Q: What does PBE give for hexagonal BaTiO3 (space group P63/mmc) (-3% biaxial strain in the (0001) plane) (remark: doubtful)?
A: The strain energy E_s is 24.56 meV per atom.

Task: estimate the PBE+SOC result for orthorhombic PtAgCuAl (space group Pmmm).
Answer: N(E) within ~0.2 eV of E_F 0.371 states/eV per atom and average Fermi velocity 6.824 10⁵ m/s

Q: What does PBE give for Sr2HfPbO6 (space group Fm-3m)?
A: The average electron effective mass is 0.34 m_0.

Q: What does PBEsol give for tetragonal La2AlNiO6 (space group P4/mmm) (+0.5% biaxial strain in the (001) plane)?
A: The average volume per atom is 10.9 A^3/atom.

Q: What does r2SCAN give for GeSi7 (space group Pm) (-2.4% uniaxial strain along [001])?
A: The lowest optical-branch frequency at the BZ center (negative for an imaginary mode) is 88.88 cm-1.

Q: What does PBEsol give for cubic Cs2FeCdC6N6 (space group Fm-3m) (remark: doubtful: it includes the strain energy of another functional's geometry)?
A: The formation energy from the elements is -0.10 eV/atom.

Task: estimate the r2SCAN+D3(BJ) result for orthorhombic AlPS4 (space group I222) (+2.4% biaxial strain in the (001) plane).
Answer: computed E_gap 2.80 eV

Q: What does MACE-MPA-0 (machine-learned potential) give for Sc2GaN3 (space group P-3m1) (-0.75% biaxial strain in the (0001) plane)?
A: The lowest optical-branch frequency at the BZ center (negative for an imaginary mode) is 107.7 cm-1.

Task: estimate the PBE result for rhombohedral YSc2In2N5 (space group R-3m).
Answer: hole effective mass m_h* harmonically averaged over directions 0.421 m_0

Measurements on unstrained SrZn13 (Fm-3c) find a volume of 16.37 Å³/atom (diffraction).
Task: estimate the PBEsol result for cubic SrZn13 (space group Fm-3c) (-1% biaxial strain in the (001) plane).
Answer: average volume per atom 15.3 A^3/atom

Task: estimate the LDA result for cubic TiAl3N4 (space group P-43m).
Answer: magnetic moment 0.00 Bohr magnetons per atom

Q: What does LDA give for Ta2O5 (space group Pmm2)?
A: The maximum distance from Ta to its first-shell neighbors is 2.288 Å.

Task: estimate the MACE-MPA-0 (machine-learned potential) result for orthorhombic Sn2GeSiS8 (space group Cmm2) (remark: without LO-TO splitting).
Answer: highest-frequency Γ mode without LO–TO splitting 351 cm-1

Q: What does PBE give for cubic HoAs (space group Fm-3m) (+1.5% biaxial strain in the (110) plane) (remark: not the ground state)?
A: The computed E_gap is 0.00 eV.

Q: What does PBEsol give for a two-dimensional crystal of WTeSe (remark: doubtful)?
A: The ionization potential is 4.76 eV.

Q: What does PET-MAD-S 1.6 (machine-learned potential) give for rhombohedral ordered Al0.5Ga0.5N (space group R-3m)?
A: The formation energy from the elements is -0.83 eV/atom.

Task: estimate the MACE-MPA-0 (machine-learned potential) result for corundum-type Ga2O3 (+1.5% uniaxial strain along [1-100]).
Answer: strain energy E_s 1.647 meV per atom and uniaxial stress (+ tensile, − compressive) 3.493 GPa

Task: estimate the PBEsol result for orthorhombic PdNiGeSi (space group Pmn21) (-1% biaxial strain in the (001) plane).
Answer: maximum distance from Ni to its first-shell neighbors 2.897 Å and ε_⊥ (normal to the (001) plane) 1.107 %

Task: estimate the PBEsol result for In4GaAl2P7 (space group R3m) (at 2 GPa).
Answer: hole effective mass m_h* harmonically averaged over directions 0.240 m_0

Task: estimate the PBEsol result for PrLuAgZn (space group P4mm).
Answer: average Fermi velocity 0.993 10⁵ m/s

Q: What does LDA give for Ru3O4 (space group Fd-3m) (remark: doubtful: it includes the strain energy of another functional's geometry)?
A: The formation energy from the elements is -0.71 eV/atom.

Task: estimate the PBE result for tetragonal NaAgO (space group P4/nmm) (remark: doubtful: it includes the strain energy of another functional's geometry).
Answer: energy per atom referenced to the F-43m atomic arrangement -24.63 meV per atom

Task: estimate the GW (G0W0@PBE) result for cubic K2PtH6 (space group Fm-3m).
Answer: computed E_gap 6.43 eV

Task: estimate the PET-MAD-S 1.6 (machine-learned potential) result for tetragonal In2AsAlN4 (space group I-42m).
Answer: formation energy from the elements -0.10 eV/atom